Simulation summary

compound & symmetry & case & method & remark & ω_max(Γ) [1/cm] & measured \\
\hline
ilmenite NiTiO3 & No. 148 & +4.5% uniaxial strain along [1-100] & GGA-PBEsol & not the ground state; without LO-TO splitting & 649 & unstrained NiTiO3 (R-3): highest zone-centre phonon = 705 cm⁻¹ (powder, Raman spectroscopy) \\
Ba2NF & No. 166 & - & PET-OMAD-S (machine-learned potential) & without LO-TO splitting & 357 & - \\
Ti3W5 & No. 65 & - & EAM (force field) & without LO-TO splitting & 292 & - \\
TiSeTe & No. 164 & - & BEEF-vdW & without LO-TO splitting & 280 & - \\